DFT-PBE predicts that GaAl2N3 (Cmc21) (on the lattice of InAl2N3) (remark: without LO-TO splitting) has an ω_max(Γ) of 623 1/cm.

DFT-PBEsol predicts that Hg2STe (P-4m2) (+0.5% uniaxial strain parallel to [001]) has an average transverse strain of -0.207 %.

mBJ gives tetragonal PbTiO3 (P4mm) (+0.75% biaxial strain in the (100) plane) a theoretical band gap of 2.23 eV.

PET-MAD-S 1.6 (machine-learned potential) predicts that CuAu-type InGaAs2 (at a pressure of 6 GPa) (remark: without LO-TO splitting) has an ω_max(Γ) of 267 1/cm.

DFT-PBEsol gives Ge2Bi2Te5 (Cm) (-1% uniaxial strain parallel to [010]) a longest Te bond length in the first coordination shell of 3.271 angstrom and an average transverse strain of 0.075 %.

PET-MAD-S 1.6 (machine-learned potential) gives Ga2AsSb (P3m1) a formation energy of -0.30 eV per atom.

SevenNet-l3i5 (machine-learned potential) predicts that Zn2SeTe (P3m1) has a lowest zone-centre optic mode frequency (negative when imaginary) of 46.93 1/cm.

DFT-r2SCAN predicts that PtGe (F-43m) has a near-Fermi-level density of states (DOS, window half-width ≈ 0.2 eV) of 0.409 states/eV per atom and an average vF of 9.863 10⁵ m/s.

GFN1-xTB (tight binding) predicts that CuPt-ordered InAlP2 has a mean atomic volume of 23.8 A^3/atom.

DFT-r2SCAN gives NiCo2Si3 (P4/mmm) a near-Fermi-level density of states (DOS, window half-width ≈ 0.2 eV) of 0.616 states/eV per atom.

DFT (LDA) predicts that Fe3NiN (Pm-3m) (remark: doubtful) has a mean atomic volume of 9.6 A^3/atom.

MACE-MPA-0+D3(BJ) (machine-learned potential) gives HfZr3O8 (Pmm2) a mean atomic volume of 11.4 A^3/atom.

DFT-PBEsol predicts that Ru2IrNi (P2/m) (at a pressure of 10 GPa) has a mean atomic volume of 12.6 A^3/atom.

PBE+D3(BJ) gives Au2AgIn2 (P3m1) (at a pressure of 6 GPa) a mean atomic volume of 18.9 A^3/atom.

AM05 gives orthorhombic perovskite LaCrO3 (remark: not the ground state) a largest local magnetic moment (spin contribution) of 2.639 Bohr magnetons. Measurements on LaCrO3 (Pnma) find an ordered moment of 2.8 μB (powder, for Cr, neutron diffraction).

RPBE gives marcasite-type RuAs2 (Pnnm) a mean atomic volume of 17.5 A^3/atom. In experiments on it, the volume is 16.61 Å³/atom (diffraction).